Calculated properties

Crystal, Symmetry, Case, lab value, Theory, Remark, Result
W2SeTe3, P3m1, -1.2% uniaxial strain along [11-20], -, DFT-LDA, -, total energy per atom referenced to zero strain 1.664 meV per atom; uniaxial tensile stress (negative in compression) -1.991 GPa
In2Ga2SSe3, -, sheet, -, HSE06@PBE, -, calculated VBM–CBM gap 2.6 eV
cubic perovskite BaTiO3, -, "(111) biaxial strain, ε = -3%", unstrained BaTiO3 (Pm-3m): volume 12.86 Å³/atom (diffraction), GGA-PBEsol, -, cell volume per atom 12 A^3/atom
LiC, "I41/acd, tetragonal", -, LiC (Immm): volume 11.99 Å³/atom (diffraction), PBEsol+D3(BJ), -, cell volume per atom 11 A^3/atom
LaB2C2, "P4/mbm, tetragonal", under uniaxial strain of +1.5% in the [110] direction, -, RPBE, -, mean density of states in a window of roughly ±0.2 eV centred on EF 0.194 states/eV per atom
Zr4S3SeTe4, "P3m1, trigonal", -, -, rev-vdW-DF2, -, cell volume per atom 27 A^3/atom
Sc3Si2Cl, P-3m1, -, -, GGA-PBEsol, without LO-TO splitting, top zone-centre optical mode 366 cm-1
AuCuSn2, "R-3, rhombohedral", -, -, PET-MAD-S 1.6 (machine-learned potential), -, B0 82 GPa
In3P2As, "P3m1, trigonal", -, -, DFT-LDA, -, cell volume per atom 26 A^3/atom
Ca2BiNbO6, "Pmm2, orthorhombic", -, -, revTPSS, doubtful, average electron effective mass 2.25 m₀
InGaAlP3, "Imm2, orthorhombic", -, -, DFT-LDA, -, average electron effective mass 0.11 m₀
ZnIn2Te4, -, sheet, -, PBE+D3, doubtful, E_vac − EF 5.7 eV
Au2GeP2, "Cmcm, orthorhombic", in the Au2PbP2 lattice, -, GGA-PBE, -, mean nearest-neighbour (NN) spacing 2.377 Å; mean bond length between the Ge site and its 9 nearest neighbours 3.283 Å
Cd6SSe4Te, P3m1, -, -, PET-OMat-S (machine-learned potential), -, wavenumber of the lowest-lying optical phonon at the Brillouin zone centre (negative if imaginary) 20.00 cm-1
β-Si3N4, "P63/m, hexagonal", initial structure: P63/m, -, GGA-PBE, -, structural energy difference relative to the P31c form -0.02 meV per atom
In2Al5P7, "R3m, rhombohedral", -, -, GGA-PBE, -, cell volume per atom 23 A^3/atom